DFT results

half-Heusler TiPtSn in F-43m; GGA-PBE; lattice parameter a: 6.231 angstrom; density: 9.931 g/cm^3; average nearest-neighbor distance: 2.698 angstrom [lab value: a = 6.16 Å (diffraction)]
trigonal Co₅Ag₆Cu in P3m1, (101̄0)-plane biaxial strain: -3.6%, cell clamped out of plane; EAM (force field); strain energy per atom: 39.31 meV per atom; ⟨σ_∥⟩ (tension positive): -13.18 GPa
trigonal ordered Hg₀.₅Zn₀.₅S in P3m1; GGA-PBEsol; density: 6.172 g/cm^3; average nearest-neighbor distance: 2.378 angstrom; lattice parameter a: 3.948 angstrom; c-axis length: 6.578 angstrom; mean distance d_avg of the 4 nearest atoms from the S site: 2.440 angstrom
Ca4GeN4 in P21/c, -3% biaxial strain in the (010) plane; PET-OMat-S (machine-learned potential); atomic volume: 15.1 A^3/atom
monoclinic ordered Sn₁.₅Ge₀.₅SiN₄ in Pm, +0.75% [010] uniaxial strain; GGA-PBE; lattice parameter a: 8.309 angstrom; lattice constant b: 3.228 angstrom; c-axis length: 8.338 angstrom; density: 5.095 g/cm^3; average nearest-neighbor distance: 1.857 angstrom; minimum first-shell coordination distance d_min of N: 1.732 angstrom
Ta2S5 in P2/m; RPBE; computed band-gap energy: 0.00 eV
hexagonal MoTaS₄ in P6̄m2; rev-vdW-DF2; E_f: -1.10 eV/atom
orthorhombic LiPt₄Au₂Cd in Pmmm, (001) in-plane biaxial strain of +1.2%; DFT-LDA; maximum first-shell bond length around platinum: 2.861 angstrom; out-of-plane strain normal to (001): -1.657 %